Calculations on ferroselite (FeSe2) with PBE yield a G_Hill of 93.06 GPa and a Hill-averaged Young's modulus of 223.7 GPa.
Calculations on CdCrTe2 (No. 160) with PBEsol yield an average volume per atom of 31 Å³/atom.
Calculations on PbGe (I-4m2) with PBE (remark: doubtful) yield a mean density of states in a window of roughly ±0.2 eV centred on EF of 0.550 states/eV per atom.
Calculations on NbTa3P4 (Pm) with LDA yield a mean density of states in a window of roughly ±0.2 eV centred on EF of 0.399 states/eV per atom.
Calculations on Co3Zn2O8 (P63mc) with PBEsol yield a net magnetization of 0.2 μB per atom.
Experimentally, GaAs (F-43m) has a volume of 22.59 Å³/atom (diffraction). With PBEsol, we obtain for GaAs an average volume per atom of 23 Å³/atom.
Calculations on Mg2AsBr (No. 160) with vdW-DF yield a bulk elastic modulus of 27 GPa.
With PBE, we obtain for Sr2HfNbO6 (No. 123) (under uniaxial strain of +2.25% in the [110] direction) a mean density of states in a window of roughly ±0.2 eV centred on EF of 0.253 states/eV per atom, an energy relative to the unstrained structure of 6.086 meV/atom and a uniaxial stress σ (positive in tension) of 5.883 GPa.
Calculations on Fe7Pt8Ni (Cmmm) with EAM (force field) yield a G_Hill of 56.82 GPa, a Hill-averaged Young's modulus of 156.5 GPa, a Poisson's ratio (Voigt–Reuss–Hill average) of 0.377, a polycrystalline longitudinal sound velocity of 4.210 km/s, a transverse acoustic velocity vT in polycrystalline form of 1.868 km/s and an elastic Debye temperature θD of 268.2 K.
With rev-vdW-DF2, we obtain for Ga4TeSe2S (No. 8) ((001) in-plane biaxial strain of +2.4%, no out-of-plane cell relaxation) a mean nearest-neighbour (NN) spacing of 2.578 Å, a shortest Se–neighbor distance in the first coordination shell of 2.479 Å and a maximum first-shell bond length around selenium of 2.488 Å.
Calculations on RuAl2 (No. 139) ((001) in-plane biaxial strain of -1%) with optB88-vdW yield an average volume per atom of 14 Å³/atom.
With SevenNet-l3i5 (machine-learned potential), we obtain for Ti6GaAs (No. 187) a formation energy per atom of -0.5 eV atom⁻¹.
Calculations on Li2ScAsS4 (No. 12) with PBE yield an average volume per atom of 18 Å³/atom.
In the lab, ZrSe2 (P-3m1) shows a smallest direct gap of 1.61 eV. Calculations on ZrSe2 (No. 14) with HSE06@PBE yield a calculated direct band gap of 1.447 eV.
Calculations on Ga2AlP3 (P3m1) (+2.4% biaxial strain in the (0001) plane) with PBE+D4 yield an average volume per atom of 21 Å³/atom.
With LDA, we obtain for AlAgCu (No. 74) a calculated band gap of 0.0 eV.